DFT results

FePt2Ni, (100) film, about 9 Å thick, with Mn for the outermost Fe by HSE06 => D(E) averaged from about 0.2 eV below to about 0.2 eV above E_F 0.310 states/eV per atom, spin polarisation in the vicinity of the Fermi level -18.11 %, largest on-site spin moment 4.414 μ_B
YbPt3 [Pm-3m] by r²SCAN (remark: doubtful) => volume per atom 16.9 Å³/atom; vs observed: volume = 16.67 Å³/atom (diffraction)
CuZnCr4S8 [I-4m2], neutral Cr vacancy, 28-atom cell, from the pure elements by SevenNet-l3i5 (machine-learned potential) => ΔE_f 3.87 eV
ZrWCoSi2(100) [I-4m2], 3.7 Å film by BLYP => magnetic moment 0.00 Bohr magnetons per atom
Pb2Sn2S3Te [P-1], (100) surface, 20.7 Å film by HISS (remark: doubtful: the cells may differ in a second way, such as a distortion that only some of them made, so their differences needn't come from the stated change) => electron affinity (EA) 4.21 eV
Pd6SiSb2 [P31m], Pb atom occupying a Sb lattice site, 1 in 12 by PBEsol => D(E) averaged from about 0.4 eV below to about 0.4 eV above E_F 0.313 states/eV per atom
CsCl2 [I4/mmm], K atom occupying a Cs lattice site, 1 in 10 by r²SCAN+D4 => energy of substitution 0.20 eV
GaS [C2/m] by rev-vdW-DF2 => E_f -0.71 eV per atom; vs observed: GaS (P63/mmc): formation enthalpy = -1.02 eV/atom
LiAg2SbSe4 [I-4] by r²SCAN => a 6.041 angstrom, lattice parameter c 11.69 angstrom
TiGa2 [I41/amd], (001) surface, 12.1 Å film by PBEsol => D(E) averaged from about 0.2 eV below to about 0.2 eV above E_F 0.418 states/eV per atom
NaOsOCl4 [C2/m], nanosheet, 1 layer by rev-vdW-DF2 (remark: doubtful) => spin polarisation in the vicinity of the Fermi level -16.05 %, largest on-site spin moment 0.270 μ_B
GaAl3PAs3 [Amm2], neutral As-on-P antisite, 64-atom cell by r²SCAN => average outward breathing displacement of the defect's nearest neighbours 0.062 angstrom, max. displacement of host atoms 0.065 angstrom